DFT results

According to DFT (r2SCAN), Sr2MgNbO6 (C2/m) (+3% biaxial strain in the (001) plane, other dimensions held) has a N(E) within ~0.2 eV of EF of 0.629 states/eV per atom, an elastic strain energy of 20.39 meV per atom and a mean in-plane stress σ∥ (positive = tensile) of 8.299 GPa.
At the rMS-RPBEl level, RuNi₃Al₄ (P4/mmm) shows a N(E) within ~0.2 eV of EF of 0.364 states/eV per atom.
According to DFT (r2SCAN), In₃Au₂Sb₅ (C2/m) (constrained to the In₃Ga₂Sb₅ lattice) has a nearest-neighbor distance averaged over all atoms of 2.886 Å and a ⟨dNN⟩ (Au site, 6-fold coordination) of 2.848 Å.
According to hybrid DFT (HSE06), Co₂NbGe₂ (P4/mbm) (remark: doubtful) has a N(E) within ~0.2 eV of EF of 0.391 states/eV per atom.
At the DFT (PBEsol) level, KHf₂PbO₆ (C2/c) shows a heat of formation of -2.6 eV/atom.
At the PET-OMAD-S (machine-learned potential) level, Tl₂GeI₄ (I4/mmm) shows a lowest optical-branch frequency at the BZ center (negative for an imaginary mode) of -27.69 cm-1.
According to DFT (PBEsol), Hf₃ZrO₈ (R3̄m) has a volume of 11 Å3/atom.
According to hybrid DFT (HSE06), MoPt₇ (P6̄m2) has a volume of 15 Å3/atom.
At the DFT (PBEsol) level, Mg₂ZnS₂Se (I4mm) shows an extinction coefficient k at 193 nm of 2.179.
At the hybrid DFT (HSE06) level, RbCdCl₂Br (P4/mmm) (uniaxial strain ε = +2% along [001]) shows a computed Eg of 2.7 eV.
According to DFT (PBEsol), cubic LaAlO3 (Pm-3m) has a computed smallest valence-to-conduction band gap at the same k-point of 3.525 eV. Measurements on LaAlO3 (R-3c) find a band gap of 5.6 eV (single crystal, optical measurement).
According to optB88-vdW, TaMoSSe₃ (P3m1) (remark: doubtful: it includes the strain energy of another functional's geometry) has a heat of formation of -0.8 eV/atom.